EuCuAs (I41md) by TASK → N(E) within ~0.2 eV of EF 1.426 states/eV per atom, near-EF spin polarization 99.91 %, largest local magnetic moment (spin contribution) 6.493 μ_B [experimental value: EuCuAs (P63/mmc): ordered moment = 6.95 μB (for Eu, at 1.5 K, by neutron diffraction, on a powder)]
Fe3Zn (I4/mmm, #139) by WC → theoretical band gap 0.00 eV